First-principles data

Compound & Symmetry & System & Method & Remark & Result & lab value \\
\hline
C2H6Hg & P21/c & +1.12% shear strain between [001] and [010] & vdW-DF2 & doubtful & hole effective mass m$_h$* harmonically averaged over directions 2.228 mₑ & - \\
C$_{18}$H$_{12}$ClN$_3$O$_3$ & P$\bar{1}$ & - & rVV10 & - & average volume per atom 9.9 Å^3/atom & volume 10.51 Å³/atom (293 K, diffraction) \\
Cr$_2$BaO$_5$ & Pmmn & - & CHGNet 0.3.0 (machine-learned potential) & without LO-TO splitting & ω$_{max}$(Γ) 744 cm-1 & - \\
NCl & P$\bar{1}$ & - & RPA@r²SCAN & doubtful: it includes the strain energy of another functional's geometry & enthalpy of formation -0.08 eV/atom & - \\
AlNb$_3$N$_2$ & P6$_3$/mmc & -3% (0001) biaxial strain, out-of-plane dimension fixed & r²SCAN & - & mean nearest-neighbour distance 2.260 Å; shortest Nb–X distance (X in the first shell) 2.153 Å; longest center-to-vertex distance in the Nb coordination polyhedron 2.180 Å & - \\
Ba2AuCuAs2 & P-6m2 & at 4 GPa & LDA & - & DOS within ~0.2 eV of E$_F$ 0.110 states/eV per atom & - \\
Ba2CdSeO6 & Fm-3m & - & r²SCAN & - & enthalpy of formation -1.95 eV/atom & - \\
V$_3$Se$_2$Te$_4$ & P3m1 & with the lattice vectors of Mo$_3$Se$_2$Te$_4$ & SCAN & - & total magnetic moment per atom 0.35 μB/atom & - \\
Ni & Fm-3m & - & PBEsol & - & single-crystal elastic constant C12 183.1 GPa; single-crystal elastic constant C44 148.8 GPa; largest on-site spin moment 0.653 μ_B; Hill-averaged Poisson ratio 0.296; v$_L$ (polycrystal) 6.282 km s⁻¹; isotropic aggregate V$_S$ 3.383 km s⁻¹ & C12 152 GPa (fcc, single crystal), C44 125 GPa (fcc), ordered moment 0.6 μB (fcc, for Ni, 0 K, neutron diffraction), Poisson's ratio 0.31 (fcc), longitudinal speed of sound 6040 m/s (298 K), transverse speed of sound 2990 m/s \\
Te₂SeSO₈ & Cm, no. 8 & - & DD-r²SCANH & - & calculated E$_g$ 5.05 eV & - \\
SnHgK$_2$S$_4$ & C2 & - & r²SCAN & - & electron effective mass m* 0.37 mₑ & - \\
TiSn2NbSe8 & P3m1 & - & LDA & - & DOS within ~0.4 eV of E$_F$ 0.347 states/eV per atom & - \\
MgZnPb4Sn2Se4S4 & Pm & at 2 GPa & PET-MAD-S 1.6 (machine-learned potential) & - & average volume per atom 24.6 Å^3/atom & - \\
Bi3SbSe2Te4 & Pm & - & r²SCAN+D3(BJ) & - & absorption edge at α = 10 μm⁻¹ 1.324 eV; power reflection coefficient at 589 nm 58.73 %; RI at 589 nm 6.105; RI at 193 nm 0.956; imaginary refractive index (193 nm) 1.082 & - \\
C$_3$H$_7$NO$_2$S (cysteine) & P2$_1$2$_1$2$_1$ & - & r²SCAN+D3(BJ)-ATM & - & calculated E$_g$ 5.15 eV & optical gap 4.68 eV (powder, UV transmission in KBr pellet) \\
C$_{18}$H$_4$I$_4$N$_4$S$_4$ & P$\bar{1}$ & - & r²SCAN+rVV10 & - & a-axis lattice constant 6.712 Å; b lattice parameter 8.142 Å; length of lattice vector c 10.42 Å; ρ 2.831 g/cm³; mean nearest-neighbour distance 1.415 Å; shortest N–X distance (X in the first shell) 1.301 Å & - \\
CuPo & F$\bar{4}$3m & - & optB88-vdW & without LO-TO splitting & ω$_{max}$(Γ) 158 cm-1 & - \\
TaNi3 & Pmmn & -1.5% biaxial strain in the (001) plane, other dimensions held & WC & - & DOS within ~0.2 eV of E$_F$ 0.597 states/eV per atom & - \\
CdPdCs$_2$Br$_6$ & I4/mmm & - & PET-MAD-S 1.6 (machine-learned potential) & - & isotropic shear modulus μ (Hill approximation) 9.14 GPa; E$_{VRH}$ 22.98 GPa; single-crystal elastic constant C11 34.25 GPa; single-crystal elastic constant C12 15.55 GPa; single-crystal elastic constant C13 5.72 GPa; single-crystal elastic constant C33 24.69 GPa & - \\
infinite-layer CuSrO$_2$ & P4/mmm & - & PBEsol & - & single-crystal elastic constant C13 47.31 GPa; single-crystal elastic constant C33 172.6 GPa; single-crystal elastic constant C44 53.17 GPa; Hill-averaged Poisson ratio 0.261; v$_L$ (polycrystal) 6.089 km s⁻¹; isotropic aggregate V$_S$ 3.465 km s⁻¹ & - \\
Re2IrNi3Ga2 & P-4m2 & - & PBEsol & without LO-TO splitting & ω$_{max}$(Γ) 253 cm-1 & - \\
Cs3In3Sb2 & R-3m & - & PET-MAD-S 1.6 (machine-learned potential) & - & min. optical phonon freq. at Γ (imag. as negative) 12.76 cm-1 & - \\
HgLi$_2$SiSTe$_3$ & Cm & - & PBEsol & - & isotropic aggregate V$_S$ 1.540 km s⁻¹; Θ$_D$ (elastic) 171.3 K & - \\
TiTe$_2$ (titanium ditelluride) & Cmce & - & LDA & - & DOS within ~0.2 eV of E$_F$ 0.521 states/eV per atom & - \\
Ta3Mo5 & Imm2 & - & PBEsol & - & average volume per atom 16.1 Å^3/atom & - \\
Bi$_2$SrO$_4$ & R$\bar{3}$m & - & M08-HX & - & calculated lowest direct band-gap energy E$_{dir}$ 5.606 eV & - \\
1T-niobium disulphide & P$\bar{3}$m1 & 1.5 GPa & LDA & - & DOS within ~0.2 eV of E$_F$ 0.503 states/eV per atom; Fermi velocity averaged over the Fermi surface 5.231 10⁵ m/s & - \\
SbN9 & R-3 & - & HSE06+D3 & - & average volume per atom 15.1 Å^3/atom & - \\
Pb$_3$Mg$_2$S$_3$Se$_2$ & Imm2 & - & PET-OMat-S (machine-learned potential) & - & average volume per atom 24.8 Å^3/atom & - \\
InMgF$_5$ & C2/c & - & r²SCAN & - & calculated E$_g$ 5.54 eV & - \\
Pt$_2$MnTi & P4/mmm & - & WC & - & enthalpy of formation -0.71 eV/atom & - \\
GaAg$_2$PtSc$_4$ & R$\bar{3}$m & - & PET-OMat-S (machine-learned potential) & without LO-TO splitting & ω$_{max}$(Γ) 218 cm-1 & - \\